Ge6S2Se3Te in C2/m / PBEsol / lowest optical phonon at the zone centre (negative if imaginary): -71.55 cm⁻¹
CdLaHg4 in #123 / HSE06 / lowest optical phonon at the zone centre (negative if imaginary): 30.77 cm⁻¹
BeBa2N2 in #139, +1.5% strain along the [100] axis, no transverse cell relaxation / PBEsol / lowest optical phonon at the zone centre (negative if imaginary): 61.75 cm⁻¹
ordered FrCl0.25Br0.75 in #221 / PBEsol / lowest optical phonon at the zone centre (negative if imaginary): 19.17 cm⁻¹ / mean electronic relative permittivity: 2.723 / long-wavelength refractive index (mean over directions): 1.650 / birefringence (extraordinary less ordinary index): 0.000
La2Y2PSbBi2 in P2/m, -2.4% biaxial strain in the (100) plane / PET-MAD-S 1.6 (machine-learned potential) / lowest optical phonon at the zone centre (negative if imaginary): 51.47 cm⁻¹
Mg3Be3S5Te in #156 / PBEsol / lowest optical phonon at the zone centre (negative if imaginary): 38.05 cm⁻¹ / mean electronic relative permittivity: 5.100 / long-wavelength refractive index (mean over directions): 2.258
ordered TiPtSn0.75Si0.25 in #38 / PET-OMAD-S (machine-learned potential) / lowest optical phonon at the zone centre (negative if imaginary): 73.04 cm⁻¹ / mean lattice thermal conductivity at 300 K: 10.73 W/(m K) / mean lattice thermal conductivity at 300 K with a single isotope of each element: 10.87 W/(m K)
InAuZr in #216 / MACE-MPA-0 (machine-learned potential) / lowest optical phonon at the zone centre (negative if imaginary): 129.9 cm⁻¹
Ga2InBP4 in #160, biaxial ε∥ = -0.5%, (0001) plane / PBEsol / lowest optical phonon at the zone centre (negative if imaginary): 48.80 cm⁻¹
AuCs4HCl2 in #10, +1.5% strain along the [010] axis, no transverse cell relaxation / PET-MAD-S 1.6 (machine-learned potential) / lowest optical phonon at the zone centre (negative if imaginary): 23.77 cm⁻¹
InLuS2 in #194 / PBEsol / lowest optical phonon at the zone centre (negative if imaginary): 35.23 cm⁻¹ / mean electronic relative permittivity: 9.416 / long-wavelength refractive index (mean over directions): 3.068
Ga4InNAs4 in #160 / GFN1-xTB (tight binding) / lowest optical phonon at the zone centre (negative if imaginary): 27.43 cm⁻¹
ordered AlAs0.2Sb0.8 in #160, ε_[1-100] = +1%, uniaxial / HSE06 / lowest optical phonon at the zone centre (negative if imaginary): 41.07 cm⁻¹
KNbO3 in P4mm, -1% uniaxial strain along [001] / SevenNet-l3i5 (machine-learned potential) / lowest optical phonon at the zone centre (negative if imaginary): -140.2 cm⁻¹
NbAlO4 in #119, biaxial ε∥ = +1%, (001) plane / PBEsol / lowest optical phonon at the zone centre (negative if imaginary): 155.7 cm⁻¹ / mean lattice thermal conductivity at 300 K: 13.93 W/(m K) / lattice thermal conductivity across the c axis at 300 K: 16.62 W/(m K) / lattice thermal conductivity along the c axis at 300 K: 8.564 W/(m K) / mean lattice thermal conductivity at 300 K with a single isotope of each element: 13.94 W/(m K) [lab value: unstrained NbAlO4 (C2/m): thermal conductivity 2 W/(m K) (polycrystal, 90.6% dense, 298 K, laser flash with DSC heat capacity)]
pyrochlore Sn2Lu2O7 / PBEsol / lowest optical phonon at the zone centre (negative if imaginary): 55.04 cm⁻¹ / mean electronic relative permittivity: 4.499 / long-wavelength refractive index (mean over directions): 2.121 / birefringence (extraordinary less ordinary index): 0.000